DFT results

Task: estimate the r2SCAN meta-GGA result for hexagonal close-packed Mg.
Answer: average Fermi velocity 10.50 10⁵ m/s

Q: What does DFT (PBEsol) give for FeMnO₃ in P2₁/m, no. 11 (at 12 GPa)?
A: The density of states N(E) averaged over approximately EF ± 0.2 eV is 0.434 states/eV per atom and the largest local spin magnetic moment μ_spin is 3.611 μB.

Q: What does rVV10 give for C₁₀H₈BrSb₃O₂ in P2₁/m, no. 11?
A: The ΔHf is 0.1 eV/atom.

Task: estimate the DD-r2SCANH result for ZnSiO₃ in Pmma, no. 51.
Answer: computed Eg (direct) 6.254 eV

Q: What does MACE-MPA-0 (machine-learned potential) give for AlPb₂NbO₆ in Amm2, no. 38?
A: The ΔHf is -2.2 eV/atom.

Experiment gives CsHgNO3Cl2 (P63/mmc) a band gap of 3.1 eV.
Task: estimate the HSE06 hybrid DFT result for CsHgNO3Cl2 in P63/mmc.
Answer: computed electronic band gap 4.9 eV

Q: What does r2SCAN meta-GGA give for CuRh₅Al₉ in R3, no. 146 (at 6 GPa)?
A: The density of states N(E) averaged over approximately EF ± 0.4 eV is 0.400 states/eV per atom.

Q: What does HSE06 hybrid DFT give for Pt2Co5Cu in Cmmm?
A: The magnetic moment per atom is 1.4 μB/atom.